Calculated properties

(010)-oriented HfTaNiSi2 surface (C2/m), 7.6 Å thick layer
functional: SOGGA
density of states within about 0.2 eV of the Fermi level: 0.654 states/eV per atom

FePt4 (I4/m)
functional: PBEsol+SOC
density of states within about 0.2 eV of the Fermi level: 1.226 states/eV per atom
largest spin moment on one atom: 3.075 μB
largest orbital moment on one atom, in size: 0.038 μB

FePdNi2N (P4/mmm), aluminum incorporated on the iron sublattice, 1 in every 6 substituted
functional: SevenNet-l3i5 (machine-learned potential)
substitution energy: -1.60 eV

(110)-oriented ZrPtIn surface (F-43m), 6.7 Å thick layer
functional: r²SCAN
work function: 3.92 eV

(100)-oriented PdCu3 surface (I4/mmm), 9.2 Å thick layer
functional: HSE
density of states within about 0.2 eV of the Fermi level: 0.205 states/eV per atom

AlB2-type MgB2 (P6/mmm), (10-11) surface, 8.5 Å film
functional: GGA-PBEsol
computed band gap: 0.00 eV
lab value: bulk MgB2 (P6/mmm): band gap 0 eV (a metal, no gap)

RbGeO6I (P312)
functional: r²SCAN
lattice constant a: 5.035 Å
lattice constant c: 6.431 Å

In3Ga2AlAs6 (P1), phosphorus incorporated on the arsenic sublattice (site 1 of 3), 1 in every 18 substituted
functional: PET-OMat-S (machine-learned potential)
substitution energy: -0.04 eV

(10-10)-oriented CrIr5 surface (P-62m), 16.2 Å thick layer
functional: optB86b-vdW
work function: 5.28 eV

Y2Pt2In (P4/mbm)
functional: HSE
computed band gap: 0.00 eV

Ca5LaN4 (C2/m), (100) surface, 15.2 Å film
functional: v2-sregTM
work function: 3.18 eV

VCu3Ru5 (Imm2)
functional: MACE-MPA-0 (machine-learned potential)
formation energy: 0.09 eV per atom

(100)-oriented LaCN2F surface (Cmcm), 5.8 Å thick layer
functional: LDA
electron affinity: 2.17 eV

NbVI6 (P-31m), neutral interstitial vanadium, 24-atom supercell, referenced to the pure elements
functional: r2SCAN+D3(BJ)
formation energy: -0.63 eV

Mg3RhAg2, (101)-oriented slab, ~9 Å thick, indexed on the ordered crystal's axes, outermost Ag replaced by Cd
functional: GGA-PBEsol
work function: 3.66 eV

InAl3P4 (R3m), Cd substituting for In, 1 in 4
functional: PET-OMat-S (machine-learned potential)
substitution energy: 0.79 eV

Ta3Pt (Pm-3n)
functional: N12-SX
computed band gap: 0.00 eV
lab value: band gap 0 eV (A15, a metal, no gap)

(11-20)-oriented YScAu2Ga2 surface (P-3m1), 8.8 Å thick layer
functional: r²SCAN
work function: 4.33 eV

InGa2P3 (C2/m), (100) surface, 11.9 Å film
functional: HSE
computed smallest direct gap: 1.277 eV

(001)-oriented Cr2AgS4 surface (C2/m), 15.8 Å thick layer
functional: GGA-PBEsol
surface energy: 1.02 J/m²

GaAlNP (Pmc21)
functional: OFR2
remark: doubtful: it includes the strain energy of another functional's geometry
formation energy: -0.67 eV per atom

Ga4BAs3Sb2 (R3m), (11-20) surface, 8.0 Å film
functional: HSE
computed smallest direct gap: 1.337 eV

Hf3Rh2CuGaAl2 (Cm)
functional: WC
density of states within about 0.4 eV of the Fermi level: 0.383 states/eV per atom

(100)-oriented KNaNbOF5 surface (P4/nmm), 8.9 Å thick layer
functional: r²SCAN
ionization potential: 8.32 eV

(001)-oriented Mg4Co surface (C2/c), 15.6 Å thick layer
functional: GGA-PBEsol
surface energy: 0.88 J/m²

Ruddlesden–Popper Sr3Ti2O7 (I4/mmm), Re substituting for Sr (9-fold site), 1 in 12
functional: mBEEF
remark: doubtful: it includes the strain energy of another functional's geometry
substitution energy: 9.12 eV

LaTiSi (P4/nmm)
functional: WC
computed band gap: 0.00 eV

MgV3O4F4 (Pm)
functional: GGA-PBEsol
largest spin moment on one atom: 1.707 μB

SnSTe (Imma), neutral tellurium vacancy defect, 36-atom supercell, referenced to the pure elements
functional: r²SCAN
formation energy: 0.74 eV

ZrNbCo4 (F-43m)
functional: mBEEF
density of states within about 0.4 eV of the Fermi level: 0.916 states/eV per atom
spin polarisation near the Fermi level: 28.16 %

Ba3PbSn2O9 (P-3m1), neutral tin vacancy defect, 30-atom supercell, referenced to the pure elements
functional: MACE-MPA-0 (machine-learned potential)
formation energy: 9.66 eV

KAcSeTe (R3m)
functional: r²SCAN
volume: 38.1 Å³ per atom